Computed values

Task: estimate the DFT (PBE) result for a neutral Te vacancy (V_Te) (site 4 of 4) in a sheet of Bi2Sb2SeSTe4 (20-atom supercell).
Answer: height between the outermost atoms 7.346 Å, mean outward shift of the defect site's first shell of neighbours -0.076 Å and largest shift of a host atom 0.204 Å

Q: What does HSE06@PBE give for the (11-20) surface of wurtzite InP (space group P63mc) (8.4 Å film)?
A: The theoretical band gap is 2.11 eV.
In experiments on InP (P63mc), the band gap is 1.42 eV (nanostructure, 300 K, photoluminescence).

Task: estimate the r2SCAN+D3(BJ) result for Hf4S5ClSe2 (space group No. 156) (long dopant–dopant distance) (remark: doubtful: the moment doesn't fit the electron count, so bands are partly filled on this k-mesh).
Answer: net spin moment of the cell 0.782 μB and largest spin moment on one atom 0.048 μB

Task: estimate the DFT (PBEsol) result for a (10-10) slab of Pd6GeSi2 (space group No. 189) (17.0 Å thin film).
Answer: density of states within about 0.2 eV of the Fermi level 0.229 states/eV per atom

Task: estimate the rSCAN result for a (111) slab of Si-I (H-passivated thin film, t = 9.4 Å).
Answer: ionization potential 5.00 eV

Task: estimate the DFT (PBEsol) result for a (001) slab of theta-Al2O3 (21.9 Å thin film).
Answer: surface energy 1.70 J/m2
As measured, Al2O3 (phase not stated) has a mean surface energy of 0.905 J/m² (face).

Task: estimate the DFT (r2SCAN) result for a (010) slab of MoTi (space group No. 65) (11.7 Å thin film).
Answer: surface energy 2.34 J/m2

Task: estimate the DFT (PBE) result for substitutional O on the N site (O_N) (next to 2 Sc and 4 Zr) in ScZr3N4 (space group No. 221) (sublattice concentration 1/16).
Answer: lattice constant a 4.576 Å, mean distance from the doped site to its 6 nearest neighbours 2.353 Å and change in volume per atom 0.074 %

Q: What does PET-OMat-S (machine-learned potential) give for MoZrSi (space group No. 69)?
A: The lowest optical phonon at the zone centre (negative if imaginary) is 127.6 cm⁻¹.

Q: What does optB86b-vdW give for a 2D sheet of MoS2?
A: The electron affinity is 4.43 eV.

Q: What does DFT (PBEsol) give for As substituting for S (site 2 of 4) in 8H-ZnS (space group P63mc) (1 in 24)?
A: The theoretical widest gap near the Fermi level is 1.620 eV and the theoretical gap between filled and empty levels is 0.000 eV.
When undoped ZnS (8H, P63mc) is measured, the band gap is 3.83 eV.

Task: estimate the DFT (PBE) result for substitutional Bi on the Sn site (Bi_Sn) in SnGe5Si2 (space group No. 156) (sublattice concentration 1/4).
Answer: lattice constant a 4.113 Å, lattice constant c 13.51 Å, mean distance from the doped site to its 4 nearest neighbours 2.712 Å and change in volume per atom 1.281 %

Q: What does DFT (PBE) give for substitutional Sn on the Ga site (Sn_Ga) in GaInCu2O4 (space group No. 164) (sublattice concentration 1/4)?
A: The lattice constant a is 3.245 Å, the lattice constant c is 11.71 Å and the mean distance from the doped site to its 6 nearest neighbours is 2.178 Å.

Task: estimate the DFT (PBE) result for a neutral In vacancy (V_In) in Al3InAs4 (space group No. 160) (32-atom supercell).
Answer: mean outward shift of the defect site's first shell of neighbours -0.275 Å and largest shift of a host atom 0.402 Å

Task: estimate the DFT (PBE) result for Sn2GeSiO8 (space group C2).
Answer: formation energy -1.76 eV/atom

Q: What does DFT (r2SCAN) give for Zr4HfC2N3 (space group No. 8)?
A: The density of states within about 0.4 eV of the Fermi level is 0.243 states/eV per atom.

Task: estimate the PBEsol+D3(BJ) result for a (110) slab of orthorhombic tridymite (SiO2) (space group No. 20) (4.3 Å thin film).
Answer: theoretical band gap 5.86 eV
In the lab, bulk SiO2 (phase not stated) shows a band gap of 9.0 eV (300 K).

Q: What does DFT (PBEsol) give for a neutral Pd vacancy (V_Pd) in Pd2BaAs2 (space group No. 10) (30-atom supercell)?
A: The mean outward shift of the defect site's first shell of neighbours is -0.025 Å and the largest shift of a host atom is 0.067 Å.

Task: estimate the PBE+D3(BJ) result for a 2D sheet of WNbS2Se2 (space group No. 8) (2 monolayers).
Answer: cleavage energy 0.67 J/m2

Q: What does DFT (PBE) give for a (010) slab of SiGe (space group No. 8) (H-passivated thin film, t = 5.9 Å) (remark: doubtful: it includes the strain energy of another functional's geometry)?
A: The surface energy relative to the bulk and H2 molecules is 0.237 J/m².

Task: estimate the DFT (PBEsol) result for TaNbO4 (space group Pmmm).
Answer: density of states within about 0.4 eV of the Fermi level 0.434 states/eV per atom

Task: estimate the PET-OMat-S (machine-learned potential) result for the (100) surface of alpha-cristobalite-like CO2 (space group P41212) (4.1 Å film).
Answer: surface energy -0.96 J/m2

Q: What does DFT (PBE) give for Ga6WZr (space group No. 12)?
A: The formation energy is -0.20 eV/atom.

Q: What does DFT (PBEsol) give for a sheet of SnGe5S3Se3?
A: The mean distance to the nearest neighbour is 2.464 Å, the height between the outermost atoms is 2.745 Å, the lattice constant a is 5.634 Å, the lattice constant b is 8.800 Å, the mean distance from Sn to its 3 nearest neighbours is 2.724 Å and the mean distance from Ge to its 3 nearest neighbours is 2.544 Å.

Task: estimate the DFT (r2SCAN) result for a neutral Ti vacancy (V_Ti) in osbornite (TiN) (supercell of 32 atoms, under nitrogen-rich conditions) (remark: doubtful: it includes the strain energy of another functional's geometry).
Answer: formation energy -0.73 eV

Task: estimate the DFT-LDA result for Ti2SnNbSr4O12 (space group No. 139).
Answer: volume 12.3 Å³/atom

Task: estimate the DFT-LDA result for substitutional I on the S site (I_S) (site 2 of 3) in Zn5S3Se2 (space group No. 8) (sublattice concentration 1/9) (remark: doubtful: it includes the strain energy of another functional's geometry).
Answer: substitution energy 2.35 eV

Q: What does DFT (PBE) give for a (110) slab of ZnMn (space group No. 221) (10.4 Å thin film)?
A: The density of states within about 0.2 eV of the Fermi level is 0.765 states/eV per atom, the spin polarisation near the Fermi level is -55.78 % and the largest spin moment on one atom is 3.350 μB.

Q: What does DFT (PBE) give for a (110) slab of rocksalt TiC (space group No. 225) (9.2 Å thin film)?
A: The surface energy is 3.59 J/m2.
Measurements on TiC (Fm-3m) find a mean surface energy of 1.19 J/m² (face).

Task: estimate the DFT (PBEsol) result for a (001) slab of NiPdSi2 (space group No. 11) (11.7 Å thin film) (remark: doubtful: the k-mesh, or the interpolation on it, may be too coarse).
Answer: density of states within about 0.2 eV of the Fermi level 0.407 states/eV per atom

Q: What does DFT (PBEsol) give for a (001) slab of NaCl-type RbBr (10.2 Å thin film)?
A: The theoretical band gap is 4.28 eV.
In the lab, bulk RbBr (Fm-3m) shows a band gap of 7.7 eV (single crystal).

Q: What does DFT (PBE) give for Ba5CaN2Sb2 (space group I4/mmm)?
A: The formation energy is -0.84 eV/atom.